Hg3Cd2ZnS3Te3 [#8], (0 1 0) surface, 19.5 Å thick | HSE06 | conduction band minimum below the vacuum level 4.8 eV
NiCo3Si8 [#47], neutral Co monovacancy (site 1 of 2), periodic cell with 24 atoms | PBE | average outward displacement of the defect's nearest neighbors -0.076 Å | maximum displacement of a host atom from its unrelaxed position 0.114 Å
Ge2Sb4Se3Te5 [#8], freestanding sheet, 1 ML | HSE06@PBE (remark: doubtful) | conduction band minimum below the vacuum level 5.0 eV
MnMoO4 [P2/c], neutral Mo vacancy, 24-atom cell | r2SCAN (remark: not the ground state) | cell spin magnetic moment 14 μ_B | largest single-site spin moment (m_max) 2.860 μ_B
LiVO2 [P4/mmm], Pd substituting for Li, 1 in 8 | PBEsol | electronic DOS in a window of about ±0.4 eV centered on the Fermi energy 0.574 states/eV per atom | cell spin magnetic moment 0.000 μ_B | largest single-site spin moment (m_max) 1.161 μ_B
SnGe3 [Pmn21], (100) surface, 4.2 Å film, hydrogen-capped | PBE | conduction band minimum below the vacuum level 2.9 eV
PtSnSe4 [#12] | vdW-DF | average volume per atom 28 Å³/atom
C40 TaGe2 | PBEsol | a 4.938 Å | unit cell dimension c 6.727 Å | calculated density 11.44 g/cc | nearest-neighbor distance averaged over all atoms 2.651 Å | smallest interatomic separation 2.645 Å [lab value: a = 4.95, c = 6.74 Å (hexagonal), density = 11.28 g/cm³ (CrSi2 type, pycnometric)]
3R-WS2, freestanding sheet, 3-layer | HSE06@PBE | computed band-gap energy 1.8 eV [lab value: WS2 (R3m): band gap = 2.38 eV (nanostructure, 1 layer, 295 K, scanning tunnelling spectroscopy)]
Zn2Mg2S3Se [#156], neutral Se monovacancy, periodic cell with 32 atoms | HSE06@PBE | computed max. energy gap near EF 2.056 eV | computed electronic gap between occupied and empty levels 2.056 eV
ordered Ge0.4Si0.6 [#12], Si-site P (next to 4 Ge), 1 out of 18 | PBEsol | a 6.791 Å | lattice constant b 3.897 Å | unit cell dimension c 16.00 Å | average nearest-neighbor distance at the 4-coordinate dopant site 2.397 Å | per-atom volume change ΔV/V0 -0.215 %
Zr3Rb2OF12 [#166], Rb-site Cs (site 3 of 3), 1 out of 4 | PBE0@PBE | computed max. energy gap near EF 8.757 eV | computed electronic gap between occupied and empty levels 8.757 eV